DFT results

- IrAl intermetallic, (110) thin film, about 11 Å thick, with gallium in place of the outermost aluminum: rev-vdW-DF2 density of states within about 0.2 eV of the Fermi level 0.323 states/eV per atom
- ZnSiN2 (P3m1): PET-OMat-S (machine-learned potential) elastic constant C44 74.75 GPa
- MgSiN2 (P3m1), (11-20) surface, 6.2 Å film: r²SCAN calculated band gap 2.3 eV; vs experiment: bulk MgSiN2 (wurtzite-type superstructure, orthorhombic, Pna21): band gap 5.6 eV (powder, X-ray absorption and emission spectroscopy)
- niobium vanadium oxide NbVO5 (Cm, No. 8), (010) facet, 3.7 Å slab: SCAN calculated smallest direct gap 2.585 eV
- NbMoSSe3 (P3m1, No. 156), Mo-site In (next to 6 Se), substituted fraction x = 1/6: r2SCAN+rVV10 density of states within about 0.4 eV of the Fermi level 0.517 states/eV per atom
- AgCuIn4 (I422): PBE+D3(BJ) (remark: doubtful: it includes the strain energy of another functional's geometry) formation energy 0.0 eV per atom
- hexagonal tungsten disilicide (P6422, No. 181): r2SCAN+D3(BJ) volume 13 Å³ per atom; vs experiment: WSi2 (I4/mmm): volume 13.48 Å³/atom (diffraction)
- ZrN (zirconium nitride) (P63/mmc, No. 194), (10-10) facet, 8.2 Å slab: LDA surface energy 2.6 J/m²
- ε-Ag3Sn(100) surface, 7.3 Å slab: RPBE work function 4.2 eV
- tetrataenite (NiFe), (110) facet, 7.1 Å slab: PBE mean distance to the nearest neighbour 2.470 Å, distance between the film's outermost nuclei 5.287 Å, shortest distance between two atoms 2.462 Å
- CoB (cobalt monoboride) (Pnma, No. 62), (001) facet, 7.8 Å slab: LDA density of states within about 0.2 eV of the Fermi level 0.719 states/eV per atom
- wurtzite AlAs (P63mc), (10-10) surface, 7.0 Å film: LDA (remark: doubtful: it includes the strain energy of another functional's geometry) surface energy 0.8 J/m²